First-principles data

formula, symmetry, case, functional, remark, result, observed
vanadium disilicide, #70, -, DFT-r2SCAN, -, volume 12 Å³ per atom, VSi2 (P6422): volume 12.82 Å³/atom (diffraction)
Fe2Ga, #65, -, DFT-r2SCAN, -, bulk modulus 145 GPa, -
infinite-layer SrCuO2, P4/mmm, -, DFT-HSE06, without spin-orbit coupling, "density-of-states mass of the holes in HSE06 4.33 mₑ; complexity factor of the holes in HSE06 16.9; hole mass in HSE06, in the lightest direction 0.44 mₑ; least vertical distance from the holes' band to the next, near its edge, in HSE06 0.82 eV; assured complexity factor of the holes in HSE06 16.9; assured density-of-states mass of the holes in HSE06 4.33 mₑ", -
Bi6Sb2SeSn, #5, -, r2SCAN+rVV10, -, mean absorption of a small sphere in water from 400 to 700 nm 7.1 μm² per μm³, -
TlInO2, Ima2, -, DFT-r2SCAN, -, computed least direct gap 2.22 eV, -
TiGeO4, Cmmm, temperature: 300, Boltzmann equation in r2SCAN, -, "mean lattice thermal conductivity in r2SCAN at 300 K 19.5 W/(m K); lattice thermal conductivity in its worst direction at 300 K by the Boltzmann equation in r2SCAN 13.74 W/(m K); ratio of the best direction's lattice thermal conductivity to the worst's at 300 K by the Boltzmann equation in r2SCAN 2.07; mean width of the phonons, as a share of their frequency, at 300 K by the Boltzmann equation in r2SCAN 2.33 %; share of the lattice thermal conductivity that is tunnelling between modes at 300 K by the Boltzmann equation in r2SCAN 2.43 %", -
CN3Nb2Ti2, #166, -, DFT-r2SCAN, -, volume 10 Å³ per atom, -
CuNiSi, #194, -, DFT-r2SCAN, -, ratio of the second-greatest to the greatest of the three principal plasma energies 1; share of sunlight that a flat surface absorbs 39 %; transmittance of daylight through a film 10 nm thick 26 %; plasmonic quality −ε1/ε2 at 532 nm 0.11; reflectance at 532 nm 54 %; contrast of the reflectance between polarisations at 532 nm 8 points, -